DFT results

TiNb5Al2C4 (P-3m1), neutral Ti-on-Al antisite, 48-atom cell by GGA-PBEsol => electronic DOS in a window of about ±0.4 eV centered on the Fermi energy 0.351 states/eV per atom
Gd2S3-type Sc2O3 by r2SCAN meta-GGA => E_f -3.7 eV atom⁻¹; vs measured: Sc2O3 (Ia-3): formation enthalpy -1905 kJ/mol
trigonal GaBAs2 (P3m1, trigonal) by r2SCAN meta-GGA => lattice parameter a 3.675 angstrom, cell parameter along the c axis 6.178 angstrom
monoclinic Tl2ReBr6 (C2/m, monoclinic), substitutional Te on the Br site (site 1 of 2), substituted fraction x = 1/24 by DFT-LDA (remark: not the ground state; doubtful: the moment doesn't fit the electron count, so bands are partly filled on this k-mesh) => total spin magnetic moment of the cell 10.27 μB, maximum atom-resolved spin moment 2.103 μB
alpha-BiFeO3, substitutional Pt on the Fe site, substituted fraction x = 1/8 by GGA-PBEsol => substitutional energy 2.8 eV
CaPtAs (P-6m2), (11-20) surface, 6.3 Å film by GGA-PBEsol => electronic DOS in a window of about ±0.2 eV centered on the Fermi energy 0.371 states/eV per atom
monoclinic Cs3HSe2O8 (C2/m, monoclinic) by MACE-MPA-0 (machine-learned potential) => atomic volume 21 A^3/atom; vs measured: Cs3HSe2O8 (P21/m): volume 18.91 Å³/atom (diffraction)
tetragonal MgAc2O4 (I4/mmm, tetragonal), (100)-oriented surface, slab thickness = 3.9 Å by SOGGA => electron affinity χ 1.5 eV
tetragonal SrZrPt2 (P4/mmm, tetragonal), (110)-oriented surface, slab thickness = 4.8 Å by r2SCAN meta-GGA => mean distance to the closest neighbouring atom 2.760 angstrom, separation of the film's two opposite outermost atomic planes 2.893 angstrom, shortest interatomic contact 2.586 angstrom
tetragonal AgAl4 (I4/mmm, tetragonal), substitutional Pd on the Ag site, substituted fraction x = 1/5 by WC (remark: doubtful: it includes the strain energy of another functional's geometry) => substitutional energy -1.5 eV
trigonal Ni3Au2CuSn6 (P-31m, trigonal), neutral Ni antisite on the Au site, vs. pure elements, 36 atoms/cell by GGA-PBEsol => formation enthalpy 0.0 eV
orthorhombic La2MnIr4As3 (C222, orthorhombic), substitutional Pb on the As site (4-fold site), substituted fraction x = 1/9 by r2SCAN meta-GGA (remark: not the ground state) => lattice parameter a 5.947 angstrom, b lattice parameter 5.945 angstrom, cell parameter along the c axis 10.71 angstrom, average bond length at the dopant site (4 nearest neighbors) 2.742 angstrom, volumetric strain based on volume per atom 2.103 %
BaSr2FeO5 (Immm), (010) surface, 5.8 Å film by GGA-PBEsol => theoretical electronic band gap 0.6 eV
tetragonal IrRh4 (I4/m, tetragonal), (110)-oriented surface, slab thickness = 4.2 Å by r2SCAN meta-GGA => surface energy σ 2.8 J m⁻²
MgZn5S5Te (P3m1), As substituting for S (site 5 of 5), 1 in 15 by GGA-PBEsol (remark: doubtful) => total spin magnetic moment of the cell 0.499 μB, maximum atom-resolved spin moment 0.058 μB
trigonal In4Al2N5P (P3m1, trigonal), substitutional C on the N site (site 5 of 5), substituted fraction x = 1/15 by MACE-MPA-0 (machine-learned potential) => substitutional energy 2.2 eV
Ba2MgSO6 (Fm-3m), (110) surface, 11.0 Å film by HSE06@PBE => theoretical minimum direct band gap 3.001 eV
monoclinic SO3 (P21/c, monoclinic), substitutional Sb on the S site, 25% Sb-doped by DD-RSH-CAM (remark: doubtful) => theoretical widest DOS gap near the Fermi level E_F 6.800 eV
tetragonal MgSc3Au2 (P4/mmm, tetragonal) by HSE12s => electronic DOS in a window of about ±0.4 eV centered on the Fermi energy 0.583 states/eV per atom
RbCu2VS4 (Ama2) by r²SCAN+SOC => theoretical widest DOS gap near the Fermi level E_F 1.271 eV, theoretical energy gap between occupied and unoccupied states 1.271 eV; vs measured: band gap 1.45 eV (optical measurement)
TaSn2 (Fddd), (100) surface, 7.0 Å film by GGA-PBEsol => workfunction 4.2 eV
triclinic Sb2S3 (P-1, triclinic), sheet, 2-layer-thick film by HSE12s => m_e* 0.68 mₑ
BeAg2SiTe2Se2 (C2) by SevenNet-l3i5 (machine-learned potential) => E_f -0.3 eV atom⁻¹
tetragonal CaMgY2 (P4/mmm, tetragonal), (110)-oriented surface, slab thickness = 10.6 Å by HSE06 hybrid DFT => electronic DOS in a window of about ±0.2 eV centered on the Fermi energy 0.839 states/eV per atom
Au3Sb2, (0001) film, ~8 Å thick, outermost Au replaced by Ni by HISS => theoretical electronic band gap 0.0 eV
rhombohedral ordered Cs2S0.5Se0.5 (R-3m, rhombohedral), substitutional P on the S site, substituted fraction x = 1/4 by PBEsol+SOC => total spin magnetic moment of the cell 0.999 μB, maximum atom-resolved spin moment 0.316 μB, maximum absolute local orbital moment 0.001 μB
orthorhombic KCaCl3 (Cmcm, orthorhombic), neutral Cl vacancy (site 1 of 2), 30-atom simulation cell by r2SCAN meta-GGA => largest atomic shift in the host crystal 0.099 angstrom
tetragonal PdCu3 (I4/mmm, tetragonal) by r2SCAN meta-GGA => atomic volume 12 A^3/atom; vs measured: PdCu3 (P4/mmm): volume 12.50 Å³/atom (diffraction)
tetragonal CoPdZn2 (P4/mmm, tetragonal), (110)-oriented surface, slab thickness = 4.1 Å by GGA-PBEsol => net magnetic moment μ 0.3 μ_B/atom
orthorhombic CuGeO3, sheet, 2-layer-thick film by HSE06+D3(BJ) (remark: not the ground state) => electron affinity χ 4.7 eV
rhombohedral Zr4NbCN4 (R-3m, rhombohedral), neutral B at an interstitial site, 30-atom simulation cell by GGA-PBEsol (remark: doubtful: it relaxed to a cell whose proportions differ from the given one's by over 8%) => electronic DOS in a window of about ±0.4 eV centered on the Fermi energy 0.309 states/eV per atom
tetragonal CaAl2Se4 (I422, tetragonal), (100)-oriented surface, slab thickness = 11.2 Å by GGA-PBEsol => surface energy σ 0.2 J m⁻²